DFT results

| Crystal | Symmetry | Functional | Remark | Highest Γ-point phonon frequency [cm-1] | experiment |
|---|---|---|---|---|---|
| Al$_2$In$_3$P$_2$As$_3$ | Imm2 | DFT-PBEsol | without LO-TO splitting | 390 | - |
| MoW$_2$TaN$_4$ | P$\bar{6}$m2 | PET-OMat-S (machine-learned potential) | without LO-TO splitting | 611 | - |
| Pt$_4$Co$_2$Fe$_3$ | C2/m | EAM (force field) | without LO-TO splitting | 246 | - |
| Sn$_2$SiGe$_3$ | I$\bar{4}$m2 | PET-OMat-S (machine-learned potential) | without LO-TO splitting | 340 | - |
| In2GaP2Sb | Imm2 | DFT-PBEsol | without LO-TO splitting | 346 | - |
| PdPtTe$_2$Se$_2$ | Pc | SevenNet-0 (machine-learned potential) | without LO-TO splitting | 139 | - |
| NiHf$_2$Si$_2$ | P4/mbm | DFT-PBEsol | without LO-TO splitting | 454 | - |
| Ni$_2$Pd$_3$ | C2/c | MEAM (force field) | without LO-TO splitting | 232 | - |
| Al$_2$SrBa$_2$As$_4$ | C2/m | PET-OMat-S (machine-learned potential) | without LO-TO splitting | 352 | - |
| Nb5VW4 | P4/mmm | SevenNet-0 (machine-learned potential) | without LO-TO splitting | 231 | - |
| PtMo$_4$Ta$_5$ | P4/mmm | EAM (force field) | without LO-TO splitting | 217 | - |
| Zn$_2$SrF$_6$ | C2/m | PET-MAD-S 1.6 (machine-learned potential) | without LO-TO splitting | 469 | - |
| AuPtHf$_2$ | P2$_1$/m | PET-OMAD-S (machine-learned potential) | without LO-TO splitting | 154 | - |
| CuMgAs | P6$_3$mc | DFT-PBEsol | without LO-TO splitting | 287 | - |
| SrLa5In6 | Immm | MACE-MPA-0 (machine-learned potential) | without LO-TO splitting | 125 | - |
| CaZnO2 | Pnma | DFT (LDA) | without LO-TO splitting | 629 | - |
| AlTlPo$_2$ | I4/mcm | DFT-PBEsol | without LO-TO splitting | 293 | - |
| YLa$_4$Ca | P4/mmm | PET-MAD-S 1.6 (machine-learned potential) | without LO-TO splitting | 131 | - |
| Sn$_3$AgAu$_3$ | R$\bar{3}$ | DFT-PBEsol | without LO-TO splitting | 157 | - |
| Cu$_2$Au$_3$Zr$_3$ | P$\bar{6}$2m | DFT-PBEsol | without LO-TO splitting | 225 | - |
| Ga$_3$In$_2$P$_4$As | Imm2 | DFT-PBEsol | without LO-TO splitting | 357 | - |
| IrKCs$_2$H$_6$ | Fm$\bar{3}$m | PET-MAD-S 1.6 (machine-learned potential) | without LO-TO splitting | 1942 | - |
| La$_6$SbBi$_5$ | C2/m | PET-OMat-S (machine-learned potential) | without LO-TO splitting | 130 | - |
| Ba$_3$WO$_6$ (tribarium tungstate) | C2/m | PET-MAD-S 1.6 (machine-learned potential) | without LO-TO splitting | 798 | - |
| Ta3Mo5 | I4/mmm | DFT-PBEsol | without LO-TO splitting | 256 | - |
| YMg$_2$Sr | P4/mmm | DFT-PBEsol | without LO-TO splitting | 203 | - |
| In$_2$AuBaGe | I4mm | PET-OMAD-S (machine-learned potential) | without LO-TO splitting | 187 | - |
| Pt$_2$HfMgSr | I$\bar{4}$m2 | DFT-PBEsol | without LO-TO splitting | 297 | - |
| SnTi$_2$O$_6$ | P$\bar{3}$1m | DFT-PBEsol | without LO-TO splitting | 722 | - |
| Co2PtAl3 | P4/mmm | DFT-PBEsol | without LO-TO splitting | 385 | - |
| Rb$_2$TeCl$_6$ (rubidium hexachlorotellurate(IV)) | I4/m | DFT-PBEsol | without LO-TO splitting | 285 | Rb2TeCl6 (Fm-3m): highest zone-centre phonon 300 cm⁻¹ (powder, Raman) |
| Ru$_4$NbTi$_3$ | P4/mmm | PET-MAD-S 1.6 (machine-learned potential) | without LO-TO splitting | 338 | - |